Simulation summary

We ran r²SCAN+rVV10 on I1 Pt1 Sb1 (P4₂/mmc, no. 131) and found that its energy of formation is -0.38 eV per atom. When C2 Ce1 Mo1 (Pnma, no. 62) is calculated with GGA-PBE, the energy of formation is -0.25 eV per atom. We ran r²SCAN on Ti2VMoC4 (I4/mmm) and found that its energy of formation is -0.62 eV per atom. As measured, BaO (Fm-3m) has a formation enthalpy of -548 kJ/mol (quoted experimental value). When NiAs-type BaO (P63/mmc) is calculated with r²SCAN+rVV10, the energy of formation is -2.82 eV per atom. When Bi1 K1 Ni2 Te1 (I4mm, no. 107) is calculated with r²SCAN+rVV10, the energy of formation is -0.24 eV per atom. We ran r²SCAN on Ge1 La2 Pt3 (P6₃/mmc, no. 194) and found that its energy of formation is -1.08 eV per atom. We ran r²SCAN on As1 K1 Pt1 (P6₃/mmc, no. 194) and found that its energy of formation is -0.52 eV per atom. When La1 Pt2 Si1 Sn1 (P4/nmm, no. 129) is calculated with r²SCAN, the energy of formation is -1.09 eV per atom. We ran rev-vdW-DF2 on IrSeI (P42/mmc) and found that its energy of formation is -0.11 eV per atom. When La1 Mn1 O1 P1 (P4/nmm, no. 129) is calculated with HSE, the energy of formation is -2.15 eV per atom. When Be2 Eu2 La1 Si4 (Amm2, no. 38) is calculated with r²SCAN, the energy of formation is -0.61 eV per atom. We ran r²SCAN on Be4 Rh3 (R3̄, no. 148) and found that its energy of formation is -0.65 eV per atom. We ran r²SCAN on Fe4 Ga1 K1 O8 (P3, no. 143) and found that its energy of formation is -1.75 eV per atom. We ran r²SCAN on B2 O6 Rb1 Ta1 (Pmn2₁, no. 31) and found that its energy of formation is -2.78 eV per atom. When Fe1 H1 O3 P1 (Pnma, no. 62) is calculated with r²SCAN+U, the energy of formation is -1.74 eV per atom. We ran r²SCAN+rVV10 on Cr1 Li1 Sc1 Se3 (P6₃22, no. 182) and found that its energy of formation is -1.41 eV per atom. When Au4 Zr1 (Pnma, no. 62) is calculated with r²SCAN, the energy of formation is -0.46 eV per atom. We ran r²SCAN on LiMnGe (P63/mmc) and found that its energy of formation is -0.30 eV per atom. When MnNiPd (Imm2) is calculated with GGA-PBE, the energy of formation is -0.10 eV per atom. We ran r²SCAN+rVV10 on Br3 Rb1 Tl1 (P4mm, no. 99) and found that its energy of formation is -1.19 eV per atom. When Ba2 Mn3 O8 (C2/m, no. 12) is calculated with r²SCAN, the energy of formation is -2.40 eV per atom. When Ge3 Pt1 Y1 (Cmmm, no. 65) is calculated with r²SCAN, the energy of formation is -0.66 eV per atom. We ran r²SCAN on Ba3AsI3 (Pmmm) and found that its energy of formation is -1.88 eV per atom. We ran r²SCAN+rVV10 on La1 O6 Te1 V1 (P2₁, no. 4) (spin-unpolarized) and found that its energy of formation is -2.46 eV per atom.